Calculated properties

## CSiO$_{4}$ [I$\bar{4}$]
SCAN results
calculated E$_{g}$ (direct): 7.782 eV

## Zn$_{2}$MgO$_{3}$ [Cmc2$_{1}$], Cmc21 atomic arrangement with 33% mixed pairs
rigid-ion Morse (force field) results
mean atomic volume: 11.8 Å³/atom

## PtMn$_{3}$ [P$\bar{4}$m2], (001) biaxial strain, ε = -1.5%
SevenNet-0 (machine-learned potential) results
remark: doubtful
mean atomic volume: 12.7 Å³/atom
expt.: unstrained PtMn3 (Pm-3m): volume 14.08 Å³/atom (diffraction)

## Hf$_{2}$PbBaO$_{6}$ [P4/mmm], (001) biaxial strain, ε = -3%
DFT-LDA results
cell parameter a: 3.962 Å
lattice parameter c: 8.298 Å
volumetric mass density: 10.17 g/cm3
average nearest-neighbour interatomic distance: 2.164 Å
minimum distance from Hf to its nearest neighbors: 1.981 Å
longest center-to-vertex distance in the Hf coordination polyhedron: 2.094 Å

## CuPt-ordered Ga2PAs [R3m], +3% uniaxial strain along [0001]
GW (G₀W₀@PBE) results
calculated E$_{g}$ (direct): 1.240 eV
expt.: GaP0.5As0.5 (alloy, F-43m): smallest direct gap 2.04 eV (polycrystal, 1e+17 carriers per cm³, 300 K, electroreflectance)

## NbYZn$_{2}$O$_{6}$ [Cc]
MACE-MPA-0 (machine-learned potential) results
mean atomic volume: 13.5 Å³/atom

## Ge$_{2}$N$_{2}$O [Cmc2$_{1}$], (001) biaxial strain, ε = +1%
HSE03 results
calculated E$_{g}$ (direct): 3.696 eV

## Zn$_{6}$P$_{3}$BrCl$_{2}$ [P31m]
PBE+D4 results
remark: doubtful: it includes the strain energy of another functional's geometry
heat of formation: -0.49 eV per atom

## Ge2Si [I-4m2], +1% biaxial strain in the (001) plane
MACE-MPA-0 (machine-learned potential) results
lowest zone-centre optic mode frequency (negative when imaginary): 90.75 cm-1

## SiPt [I-4m2], on the lattice of SiSn
WC results
electronic density of states near the Fermi level (within about 0.2 eV): 0.631 states/eV per atom
Fermi-surface average of v$_{F}$: 6.126 10⁵ m/s

## NiCoMoSi$_{6}$ [I4mm]
MACE-MPA-0 (machine-learned potential) results
elastic modulus C$_{44}$: 103.1 GPa
ν$_{VRH}$: 0.334
longitudinal acoustic velocity (polycrystalline average): 6.902 km/s
transverse acoustic velocity v$_{T}$ in polycrystalline form: 3.447 km/s
Debye temperature derived from elastic moduli: 479.5 K

## elpasolite YLiCs$_{2}$Cl$_{6}$
r²SCAN results
lowest zone-centre optic mode frequency (negative when imaginary): 49.31 cm-1

## hexagonal GaInO$_{3}$ [P6$_{3}$/mmc], uniaxial strain ε = +1.5% along [0001]
GGA-PBEsol results
remark: doubtful
directionally averaged hole effective mass (harmonic mean): 1.676 m_e

## SnPbBa$_{2}$O$_{6}$ [P4/mmm], uniaxial strain ε = -0.5% along [110]
r2SCAN+D3(BJ) results
remark: doubtful: the average over energy may be far from the value at the Fermi level itself, and can even change the other way
electronic density of states near the Fermi level (within about 0.2 eV): 0.183 states/eV per atom

## wolframite-type WNiO$_{4}$
GGA-PBEsol results
mean atomic volume: 10.4 Å³/atom
expt.: volume 10.65 Å³/atom (diffraction)

## Li8O3S [P-42m]
GGA-PBEsol results
calculated E$_{g}$ (direct): 2.636 eV

## monoclinic LaTiTaNbO8 [P2, no. 3]
MS2 results
remark: doubtful: it includes the strain energy of another functional's geometry
heat of formation: -3.11 eV per atom

## Al$_{2}$AsSb [F$\bar{4}$3m]
GGA-PBEsol results
directionally averaged hole effective mass (harmonic mean): 0.185 m_e
shear modulus (VRH average): 32.92 GPa
E$_{VRH}$: 83.67 GPa
Γ-point frequency of the computational cell's topmost phonon branch: 361.7 cm-1
energy difference ΔE with respect to the P$\bar{4}$m2 ordered configuration: 6.870 meV/atom

## Ti$_{2}$P$_{2}$As$_{3}$I$_{3}$ [Cm], ε = +3% along [010], all other strain components zero
PBE+D3(BJ) results
average nearest-neighbour interatomic distance: 2.453 Å
minimum distance from As to its nearest neighbors: 2.246 Å
longest center-to-vertex distance in the As coordination polyhedron: 2.935 Å

## SiGe$_{5}$N$_{8}$ [Pm], (001) biaxial strain, ε = +1.5%
HSE06@PBE results
calculated VBM–CBM gap: 3.79 eV

## Pt$_{2}$Ti$_{2}$S$_{4}$Te$_{3}$Se, 2D form
GGA-PBEsol results
remark: doubtful
work function Φ: 4.64 eV

## ZnMg$_{5}$O$_{6}$ [P2/m], uniaxial strain ε = -3.6% along [001]
SevenNet-l3i5 (machine-learned potential) results
mean atomic volume: 9.5 Å³/atom

## Ti2GeSiO8 [C2/m]
SevenNet-0 (machine-learned potential) results
shear modulus (VRH average): 120.4 GPa
E$_{VRH}$: 303.4 GPa
ν$_{VRH}$: 0.260
longitudinal acoustic velocity (polycrystalline average): 8.992 km/s
transverse acoustic velocity v$_{T}$ in polycrystalline form: 5.122 km/s
Debye temperature derived from elastic moduli: 792.5 K

## Sn$_{6}$Ni$_{3}$Co$_{3}$Mg [Cmm2], (001) biaxial strain, ε = -0.8%
GGA-PBEsol results
mean atomic volume: 15.6 Å³/atom